With LDA, we obtain for TiTe3 in Cmcm a cell volume per atom of 26.0 A^3/atom.
Calculations on Ga2GeS in I-42d with PET-MAD-S 1.6 (machine-learned potential) yield a formation energy per atom of -0.36 eV/atom.
With HSE, we obtain for Cd3S3TeZn in Pmm2 a calculated band gap of 1.62 eV.
With HSE06+D3(BJ), we obtain for HfSe2Te2Zr in C2/m (remark: without LO-TO splitting) a highest phonon wavenumber at q = 0 (without LO–TO splitting) of 243 cm-1.
Calculations on chalcopyrite AgAlSe2 in I-42d (-1% uniaxial strain along [100]) with r2SCAN+D4 yield a calculated min. direct gap of 1.827 eV. In the lab, unstrained AgAlSe2 (chalcopyrite, I-42d) shows a band gap of 2.55 eV.
With r²SCAN, we obtain for Al2GaGeLa2 in P-6m2 a lowest optical phonon frequency at Γ (imaginary shown as negative) of 37.92 cm-1.
With HSE, we obtain for AsBaHgNa in F-43m a cell volume per atom of 29.4 A^3/atom.
With GW (G0W0 from HSE06), we obtain for calcium molybdate in P2/c a calculated band gap of 5.28 eV. Experimentally, CaMoO4 (tetragonal scheelite, I41/a) has a band gap of 4.5 eV (single crystal, optical absorption).
With r2SCAN+rVV10, we obtain for Ga2PbS2Se2 in Cccm a CBM effective mass of 0.37 m₀.
Calculations on manganese metasilicate in R-3 (biaxial ε_∥ = -0.8%, (0001) plane) with PBEsol+U yield a magnetic moment of 0.00 μB per atom.
Calculations on BMg in R-3m with LDA yield a DOS within ~0.2 eV of E_F of 0.226 states/eV per atom and a ⟨v_F⟩ of 7.028 10⁵ m/s.
With GGA-PBEsol, we obtain for silica in P2_1/c (biaxial ε_∥ = -2.4%, (001) plane) a strain energy per atom of 1.020 meV atom⁻¹ and an average in-plane stress (σ_xx + σ_yy)/2 (tensile > 0) of -0.620 GPa.
Calculations on MgSnAsSb in R3m with GGA-PBEsol yield a lowest optical phonon frequency at Γ (imaginary shown as negative) of 42.58 cm-1, a Tr(κ_L)/3 at room temperature of 8.202 W m⁻¹ K⁻¹, a lattice thermal conductivity perpendicular to the c axis at room temperature of 10.05 W m⁻¹ K⁻¹, a phonon thermal conductivity along the c-axis at room temperature of 4.497 W m⁻¹ K⁻¹ and an isotopically pure lattice thermal conductivity κ_pure at room temperature, averaged over x, y and z of 8.392 W m⁻¹ K⁻¹.
With PET-OMat-S (machine-learned potential), we obtain for Cd6S2SeTe3 in P3m1 an isotropic shear modulus μ (Hill approximation) of 14.03 GPa, a Young's modulus E in the Hill approximation of 37.70 GPa, an elastic constant C11 of 62.70 GPa, an elastic constant C12 of 29.58 GPa, an elastic constant C13 of 26.85 GPa and an elastic constant C33 of 69.77 GPa.
Calculations on Cd3Hg2Zn3S8 in P3m1 with HSE yield a calculated band gap of 1.60 eV.
Calculations on zinc-blende BeS in F-43m (at 1.5 GPa) with AFQMC yield a cell volume per atom of 14.1 A^3/atom.
With r²SCAN, we obtain for PdPtSi2 in Pmn21 a calculated band gap of 0.00 eV.
Calculations on GaLu3N6Y2 in P-6m2 with LDA yield a hole conductivity effective mass (directional harmonic mean) of 0.293 m₀.
With r2SCAN+D3(BJ), we obtain for AsBrZn2 in I-42d a direction-averaged optical dielectric constant of 6.373 and a static refractive index n(0) averaged over directions of 2.524.
Calculations on Al2O6SnSr in R3 with SevenNet-l3i5 (machine-learned potential) yield a cell volume per atom of 11.0 A^3/atom.
Calculations on CaPPt3 in I4mm with BEEF-vdW yield a DOS within ~0.2 eV of E_F of 0.656 states/eV per atom.
Calculations on rock-salt indium nitride (-1% [111] uniaxial strain) with r²SCAN yield a strain energy per atom of 1.287 meV atom⁻¹ and a σ (uniaxial, tension positive) of -3.266 GPa.
With PET-OMat-S (machine-learned potential), we obtain for As2B3Sb in Imm2 (biaxial ε_∥ = -2.4%, (010) plane) a Tr(κ_L)/3 at room temperature of 259.4 W m⁻¹ K⁻¹ and an isotopically pure lattice thermal conductivity κ_pure at room temperature, averaged over x, y and z of 304.8 W m⁻¹ K⁻¹.
With r2SCAN+D3(BJ), we obtain for Hf3ZrS2Se4Te2 in Cm a highest Γ-point phonon frequency of the simulation cell of 292.8 cm-1 and a ΔH_mix relative to Zr2SSe2Te (Pm) and Hf2SSe2Te (Pm) of 1.137 meV atom⁻¹.
Calculations on N2OZr2 in C2/m with RPA@r2SCAN yield a formation energy per atom of -2.16 eV/atom.
With r2SCAN-L, we obtain for ordered CaS0.75Se0.25 in P4/mmm (P = 0.5 GPa) a calculated band gap of 2.49 eV.
Calculations on Ge2Ru6SnZr3 in Immm with HSE yield a highest Γ-point phonon frequency of the simulation cell of 265.3 cm-1 and a ΔH_mix relative to ZrRu2Sn (Fm-3m) and ZrRu2Ge (Fm-3m) of 11.89 meV atom⁻¹.
Calculations on AgInMnZn in P4mm (-0.75% [110] uniaxial strain) with AM05 yield a calculated band gap of 0.00 eV.
Calculations on L21 HfPd2Sn with SevenNet-l3i5 (machine-learned potential) yield a cell volume per atom of 18.1 A^3/atom.
Calculations on Na2SiTe4Zn in I-4 with PET-OMat-S (machine-learned potential) yield an elastic constant C44 of 13.80 GPa, a Voigt-Reuss-Hill Poisson ratio ν_VRH of 0.336, a longitudinal wave velocity of the polycrystalline aggregate of 2.876 km/s, an aggregate shear-wave velocity V_S of 1.429 km/s and a Θ_D (elastic) of 147.3 K.
Calculations on AuInPd2 in P4/mmm with LDA yield a cell volume per atom of 15.7 A^3/atom.
Calculations on ClS2SbSr in C2/m with SCAN+rVV10 yield a calculated min. direct gap of 1.638 eV.